First-principles data

orthorhombic BaYCuTe3 [Cmcm, #63]
functional: r2SCAN meta-GGA
cell length a: 4.437 Å
cell parameter along the b axis: 14.93 Å
c-axis length: 11.43 Å
mass per unit volume: 5.901 g/cm3
average distance from each atom to its closest neighbor: 2.858 Å
experimental value: a = 4.401, b = 14.706, c = 11.287 Å (diffraction, on the paper's own axes)

monoclinic La4IrSeS2 [P2/m, #10]
functional: DFT (PBEsol)
cell length a: 7.227 Å
cell parameter along the b axis: 4.128 Å
c-axis length: 7.313 Å
mass per unit volume: 7.183 g/cm3
average distance from each atom to its closest neighbor: 2.918 Å
angle β between the conventional lattice vectors a and c: 109.2 deg

orthorhombic ordered Hf0.5Ti0.5Rh3In2 [Amm2, #38]
functional: r2SCAN meta-GGA
cell length a: 6.804 Å
cell parameter along the b axis: 4.383 Å
c-axis length: 13.15 Å
mass per unit volume: 11.03 g/cm3
average distance from each atom to its closest neighbor: 2.719 Å
minimum distance from Rh to its nearest neighbors: 2.681 Å

tetragonal Ba2MgS2Br2 [I4/mmm, #139], +2.4% biaxial strain in the (001) plane
functional: HSE06 hybrid DFT
cell length a: 5.081 Å
c-axis length: 16.41 Å
mass per unit volume: 4.098 g/cm3
average distance from each atom to its closest neighbor: 2.844 Å
minimum distance from Mg to its nearest neighbors: 2.541 Å
distance from Mg to its farthest first-shell neighbor: 2.541 Å

rhombohedral ordered RbMo0.5W0.5Cl6 [R-3m, #166], +1.5% biaxial strain in the (0001) plane
functional: r2SCAN meta-GGA
cell length a: 9.678 Å
c-axis length: 17.13 Å
mass per unit volume: 3.141 g/cm3
average distance from each atom to its closest neighbor: 2.471 Å
minimum distance from Cl to its nearest neighbors: 2.316 Å
distance from Cl to its farthest first-shell neighbor: 2.357 Å

orthorhombic ZrPtGe [Pnma, #62], +0.5% biaxial strain in the (001) plane
functional: r2SCAN meta-GGA
cell length a: 6.727 Å
cell parameter along the b axis: 4.008 Å
c-axis length: 7.670 Å
mass per unit volume: 11.53 g/cm3
average distance from each atom to its closest neighbor: 2.618 Å
minimum distance from Ge to its nearest neighbors: 2.531 Å
experimental value: ZrPtGe (Pnma): a = 6.658, b = 3.975, c = 7.665 Å (powder XRD, on the paper's own axes)

Ti3Rh2Cu2Al [Pmm2], +1.6% biaxial strain in the (001) plane
functional: r2SCAN meta-GGA
cell length a: 4.412 Å
cell parameter along the b axis: 4.482 Å
c-axis length: 5.951 Å
mass per unit volume: 7.105 g/cm3
average distance from each atom to its closest neighbor: 2.507 Å
minimum distance from Ti to its nearest neighbors: 2.471 Å

orthorhombic SnTe [Pnma, #62]
functional: r²SCAN+rVV10
cell length a: 12.26 Å
cell parameter along the b axis: 4.426 Å
c-axis length: 4.777 Å
mass per unit volume: 6.315 g/cm3
average distance from each atom to its closest neighbor: 2.952 Å
minimum distance from Sn to its nearest neighbors: 2.952 Å
experimental value: SnTe (cubic, Fm-3m): density 6.472 g/cm³ (single crystal, 80 K)

tetragonal K2CuAuCl6 [I4/mmm, #139]
functional: r2SCAN meta-GGA
cell length a: 6.995 Å
c-axis length: 10.52 Å
mass per unit volume: 3.559 g/cm3
average distance from each atom to its closest neighbor: 2.542 Å

orthorhombic Hf4Mn [Ibam, #72], +1% biaxial strain in the (001) plane
functional: DFT (PBEsol)
cell length a: 5.838 Å
cell parameter along the b axis: 12.77 Å
c-axis length: 5.276 Å
mass per unit volume: 12.99 g/cm3
average distance from each atom to its closest neighbor: 2.649 Å
minimum distance from Hf to its nearest neighbors: 2.567 Å

tetragonal CrPt [P4/mmm, #123], -1% uniaxial strain along [001]
functional: DFT (PBEsol)
cell length a: 2.663 Å
c-axis length: 3.780 Å
mass per unit volume: 15.31 g/cm3
average distance from each atom to its closest neighbor: 2.663 Å
minimum distance from Pt to its nearest neighbors: 2.663 Å
distance from Pt to its farthest first-shell neighbor: 2.668 Å

triclinic YCuW2O8 [P-1, #2]
functional: HSE06 hybrid DFT
cell length a: 5.032 Å
cell parameter along the b axis: 6.056 Å
c-axis length: 6.031 Å
mass per unit volume: 6.888 g/cm3
average distance from each atom to its closest neighbor: 1.866 Å
minimum distance from O to its nearest neighbors: 1.770 Å

hexagonal MgZrSe2 [P63/mmc, #194]
functional: r2SCAN meta-GGA
cell length a: 3.736 Å
c-axis length: 13.38 Å
mass per unit volume: 5.613 g/cm3
average distance from each atom to its closest neighbor: 2.710 Å

Gd2NiAl4Si2 [I4/mmm]
functional: DFT (PBEsol)
cell length a: 4.089 Å
c-axis length: 19.16 Å
mass per unit volume: 5.568 g/cm3
average distance from each atom to its closest neighbor: 2.600 Å

CuAu-ordered CuInS2 [P-4m2, #115]
functional: r2SCAN meta-GGA
cell length a: 3.932 Å
c-axis length: 5.489 Å
mass per unit volume: 4.746 g/cm3
average distance from each atom to its closest neighbor: 2.357 Å
experimental value: a = 3.932, c = 5.498 Å (single crystal, single-crystal X-ray diffraction); CuInS2 (chalcopyrite, I-42d): density 4.75 g/cm³

rhombohedral Zr2TiS3Se3 [R3, #146], +0.5% uniaxial strain along [11-20]
functional: HSE06+D3
cell length a: 6.301 Å
c-axis length: 18.32 Å
mass per unit volume: 4.443 g/cm3
average distance from each atom to its closest neighbor: 2.504 Å
minimum distance from S to its nearest neighbors: 2.447 Å
distance from S to its farthest first-shell neighbor: 2.539 Å

B2 PdAl [Pm-3m], +0.5% uniaxial strain along [111]
functional: r2SCAN meta-GGA
cell length a: 3.054 Å
mass per unit volume: 7.777 g/cm3
average distance from each atom to its closest neighbor: 2.641 Å
minimum distance from Al to its nearest neighbors: 2.641 Å
distance from Al to its farthest first-shell neighbor: 2.656 Å
average strain perpendicular to the loading direction: -0.132 %
experimental value: unstrained PdAl (β, Pm-3m): a = 3.036 Å; unstrained PdAl (cubic, Pm-3m): density 7.812 g/cm³ (phase stable above 1128 K, X-ray)

V5AuC2 [Immm]
functional: r2SCAN meta-GGA
cell length a: 3.124 Å
cell parameter along the b axis: 5.438 Å
c-axis length: 11.01 Å
mass per unit volume: 8.450 g/cm3
average distance from each atom to its closest neighbor: 2.166 Å

LaAlP2O6 [R-3m]
functional: HSE06 hybrid DFT
cell length a: 5.081 Å
c-axis length: 15.42 Å
mass per unit volume: 4.679 g/cm3
average distance from each atom to its closest neighbor: 1.748 Å
minimum distance from Al to its nearest neighbors: 1.907 Å
distance from Al to its farthest first-shell neighbor: 1.907 Å

orthorhombic In2BiS4 [Imma, #74], +1.5% uniaxial strain along [010]
functional: r2SCAN meta-GGA
cell length a: 7.896 Å
cell parameter along the b axis: 8.225 Å
c-axis length: 11.23 Å
mass per unit volume: 5.163 g/cm3
average distance from each atom to its closest neighbor: 2.642 Å
minimum distance from S to its nearest neighbors: 2.581 Å

cubic LuF3 [Pm-3m, #221]
functional: DFT (PBEsol)
cell length a: 4.266 Å
mass per unit volume: 4.961 g/cm3
average distance from each atom to its closest neighbor: 2.133 Å
minimum distance from F to its nearest neighbors: 2.133 Å
distance from F to its farthest first-shell neighbor: 2.133 Å
experimental value: LuF3 (Pnma): density 8.44 g/cm³

monoclinic BaHfSb2O8 [C2/m, #12], -0.75% biaxial strain in the (001) plane
functional: HSE06 hybrid DFT
cell length a: 8.809 Å
cell parameter along the b axis: 5.881 Å
c-axis length: 8.040 Å
mass per unit volume: 5.485 g/cm3
average distance from each atom to its closest neighbor: 1.950 Å
minimum distance from Hf to its nearest neighbors: 2.022 Å

monoclinic ZrSnSSe3 [Cm, #8], +1.6% biaxial strain in the (100) plane
functional: r²SCAN+D3(BJ)
cell length a: 13.81 Å
cell parameter along the b axis: 3.822 Å
c-axis length: 6.699 Å
mass per unit volume: 5.109 g/cm3
average distance from each atom to its closest neighbor: 2.629 Å
minimum distance from Sn to its nearest neighbors: 2.636 Å

tetragonal CaPt2GaSi [P4/nmm, #129]
functional: r2SCAN meta-GGA
cell length a: 4.184 Å
c-axis length: 10.29 Å
mass per unit volume: 9.736 g/cm3
average distance from each atom to its closest neighbor: 2.582 Å

monoclinic C10H6O6 [C2/c, #15], at 1.5 GPa
functional: r²SCAN+D3(BJ)
cell length a: 12.52 Å
mass per unit volume: 1.856 g/cm3
average distance from each atom to its closest neighbor: 1.172 Å
distance from H to its farthest first-shell neighbor: 1.076 Å
experimental value: C10H6O6 (C2/c): a = 13.226, b = 6.747, c = 10.358 Å (296 K, X-ray diffraction, on the paper's own axes)

tetragonal Ni2Cu2Al3 [I4mm, #107]
functional: r2SCAN meta-GGA
cell length a: 2.920 Å
c-axis length: 19.81 Å
mass per unit volume: 6.400 g/cm3
average distance from each atom to its closest neighbor: 2.478 Å
minimum distance from Al to its nearest neighbors: 2.416 Å
distance from Al to its farthest first-shell neighbor: 3.048 Å

Hf3Mo2Se9Te [P3m1]
functional: r²SCAN+rVV10
cell length a: 3.627 Å
c-axis length: 31.20 Å
mass per unit volume: 7.314 g/cm3
average distance from each atom to its closest neighbor: 2.630 Å
minimum distance from Te to its nearest neighbors: 2.769 Å
distance from Te to its farthest first-shell neighbor: 2.769 Å

monoclinic Ti3Sn2N5 [C2/m, #12], -3% biaxial strain in the (010) plane
functional: r2SCAN meta-GGA
cell length a: 11.89 Å
cell parameter along the b axis: 3.127 Å
c-axis length: 7.541 Å
mass per unit volume: 6.303 g/cm3
average distance from each atom to its closest neighbor: 2.018 Å
minimum distance from Sn to its nearest neighbors: 2.083 Å

rhombohedral ordered In0.2Al0.8P0.2As0.8 [R3m, #160]
functional: r2SCAN meta-GGA
cell length a: 4.041 Å
c-axis length: 49.64 Å
mass per unit volume: 3.927 g/cm3
average distance from each atom to its closest neighbor: 2.447 Å

monoclinic ordered BiSbS0.5Te2.5 [P2/m, #10], +1% biaxial strain in the (001) plane
functional: HSE06+D3
cell length a: 7.432 Å
cell parameter along the b axis: 4.296 Å
c-axis length: 10.40 Å
mass per unit volume: 6.861 g/cm3
average distance from each atom to its closest neighbor: 3.004 Å
minimum distance from Bi to its nearest neighbors: 3.035 Å

BaPt3Cu2 [P6/mmm]
functional: r2SCAN meta-GGA
cell length a: 5.517 Å
c-axis length: 4.105 Å
mass per unit volume: 13.04 g/cm3
average distance from each atom to its closest neighbor: 2.696 Å

tetragonal Sc2ZnSb4 [P-4m2, #115], +1.6% biaxial strain in the (001) plane
functional: r2SCAN meta-GGA
cell length a: 4.243 Å
c-axis length: 9.546 Å
mass per unit volume: 6.206 g/cm3
average distance from each atom to its closest neighbor: 2.883 Å
minimum distance from Sb to its nearest neighbors: 2.643 Å
distance from Sb to its farthest first-shell neighbor: 3.143 Å